DFT results

crystal  space group  system  method  result  expt.
β-CuCNS  R3m  +1.6% uniaxial strain along [11-20]  hybrid DFT (HSE06)  calculated smallest direct gap 3.639 eV; hole mass (harmonic mean over directions) 0.700 m_e; energy relative to the unstrained cell 0.326 meV/atom; uniaxial stress, positive in tension 0.312 GPa  CuCNS (rhombohedral beta-CuCNS, R3m): smallest direct gap = 3.84 eV (film, UV-vis absorption)
monoclinic ordered RuSi0.5Ge0.5  P2_1  at the lattice parameters of Fe2SiGe  DFT (r2SCAN)  calculated smallest direct gap 0.312 eV  unstrained RuSi0.5Ge0.5 (alloy, P213): band gap = 0.2 eV (electrical transport)